Simulation summary

wurtzite CdSe | BLYP | bulk modulus B_0: 38 GPa [measured: bulk modulus = 53 GPa (wurtzite)]
TlTiO(PO4) (space group Pna21), on the r2SCAN+rVV10 structure | r2SCAN (remark: of the electrons alone, at long wavelengths) | refractive index: 2.06 | refractive index anisotropy (Δn): 0.0815
RhGa₃ (space group P4₂/mnm, no. 136) | PBEsol | mean atomic volume: 17 Å^3/atom [measured: RhGa3 (Cmc21): volume = 15.56 Å³/atom (diffraction)]
alpha-Na₂IrO₃ | HSE06+D3 | maximum phonon frequency at Γ with the non-analytical term correction: 645 cm⁻¹
K₂Mo₂O₇ (space group P1̄, no. 2) | r²SCAN0 | computed direct gap E_g^dir: 6.09 eV
MgFe₂O₄ (space group Imma, no. 74) | revPBE | a-axis length: 5.971 Å | lattice constant b: 6.036 Å | lattice parameter c: 8.424 Å
Ba3Ho2P4S16 (space group Pbcn) | LAK | a-axis length: 19.446 Å | lattice constant b: 10.400 Å | lattice parameter c: 12.780 Å [measured: a = 19.088, b = 10.248, c = 12.565 Å (293 K, diffraction, on the paper's own axes)]
B1 KF, at the r²SCAN equilibrium geometry | G₀W₀@r²SCAN | computed direct gap E_g^dir: 10.66 eV [measured: band gap = 10.7 eV (rocksalt)]
ε-FeSi | PBEsol | local spin moment on Fe: 0.00 μB
La₅Si₃ (space group I4/mcm, no. 140) | LDA | local spin moment on La: 0.00 μB
alpha-BeH2 (space group Ibam) | r²SCAN+D4 | formation energy from the elements: -0.1 eV/atom [measured: BeH2 (phase not stated): formation enthalpy = -4.6 kcal/mol (298.15 K)]
KYbSiS₄ (space group P2₁, no. 4) | PBEsol | net spin moment: 0.1 Bohr magnetons per atom
filled skutterudite LaFe₄Sb₁₂ | r²SCAN+D4 | elastic stiffness constant C33: 196 GPa | elastic stiffness constant C44: 54.9 GPa | elastic stiffness constant C66: 54.9 GPa
δ-TiH₂ (space group Fm3̄m, no. 225) | PBEsol | a-axis length: 4.375 Å [measured: a = 4.44 Å (fcc, made by self-propagating combustion synthesis, X-ray diffraction)]
Cs3Sb2I9 (space group P-3m1) | MS2 | formation energy from the elements: -1.0 eV/atom
BaY₂ZnO₅ (space group Pnma, no. 62) | r²SCAN+D4 | formation energy from the elements: -3.2 eV/atom